DFT results

Cs2TeI6 (Fm-3m); OFR2; volume per atom 44 Å3/atom
Ge5SSeTe3 (Cm); PBEsol; volume per atom 24 Å3/atom
Si4C3Ge (P-43m), +0.5% biaxial strain in the (001) plane; BEEF-vdW; volume per atom 13 Å3/atom
wurtz-stannite Cu2ZnSiS4, biaxially strained by -1.5% in the (001) plane; PBEsol; volume per atom 17 Å3/atom; vs measured: unstrained Cu2ZnSiS4 (Pmn21): volume 18.26 Å³/atom (296 K, diffraction)
SrMg2H6 (P-31m); SCAN+rVV10; volume per atom 13 Å3/atom
Sr3Ti2ZrO9 (P-3m1); rigid-ion Morse (force field); volume per atom 13 Å3/atom
Ba2La2O2Se2S (C2/m); r2SCAN; volume per atom 27 Å3/atom
Pb2Sn2HgS5 (Cm), +1.5% biaxial strain in the (010) plane; r²SCAN+rVV10; volume per atom 26 Å3/atom
Au2Ag3 (Immm); r2SCAN; volume per atom 17 Å3/atom
Mg5S4Te (R3m); r2SCAN; volume per atom 25 Å3/atom
AgAlS2 (P3m1); PBEsol; volume per atom 18 Å3/atom; vs measured: volume 18.14 Å³/atom (diffraction)
CdN6 (C2); SevenNet-l3i5+D3(BJ) (machine-learned potential); volume per atom 14 Å3/atom
MgYCu2 (Fm-3m); r2SCAN; volume per atom 18 Å3/atom
NiAl2 (Fm-3m); LDA; volume per atom 15 Å3/atom
RuPt2 (P-3m1); PBEsol; volume per atom 14 Å3/atom
Hf3TiP4 (P3m1); MACE-MPA-0 (machine-learned potential); volume per atom 17 Å3/atom